corundum-type In2O3 [R-3c] (-4.5% uniaxial strain along [1-100]) was studied in PBEsol, where its volume equals 13 Å³/atom. In the lab, unstrained In2O3 (R-3c) shows a volume of 12.61 Å³/atom (diffraction).
Within HSE06, Mo$_2$Co$_2$Al [Immm] is found to have a density of states within about 0.2 eV of the Fermi level of 0.550 states/eV per atom.
Within MACE-MPA-0 (machine-learned potential), NiIn$_2$S$_4$ [I$\bar{4}$] is found to have a shear modulus (Hill average) of 11.66 GPa, a Young's modulus (Hill average) of 30.32 GPa, an elastic constant C11 of 29.48 GPa, an elastic constant C12 of 24.97 GPa, an elastic constant C13 of 18.99 GPa and an elastic constant C33 of 44.53 GPa.
Ta$_4$Nb$_3$W [P4/mmm] was studied in vdW-DF, where its density of states within about 0.2 eV of the Fermi level equals 1.265 states/eV per atom.
Within HSE06+D3(BJ), TaTi2Se6 [C2/m] (-3.6% biaxial strain in the (001) plane) is found to have a calculated band gap of 0.0 eV.
MoAs$_2$ [Cmc2$_1$] ((001) plane strained biaxially by +2%, remaining dimensions unchanged) was studied in PBEsol+DMFT, where its largest lasting moment of a d shell in the paramagnet equals 0.096 μB, its largest instantaneous moment of a d shell equals 1.748 μB and its mass enhancement of the quasiparticles equals 1.128.
Mg$_2$Be$_4$Se$_3$Te$_3$ [P3m1] was studied in HSE06, where its volume equals 23 Å³/atom.
C4Br4S3 [P-1] was studied in HSE06+D3, where its volume equals 25 Å³/atom.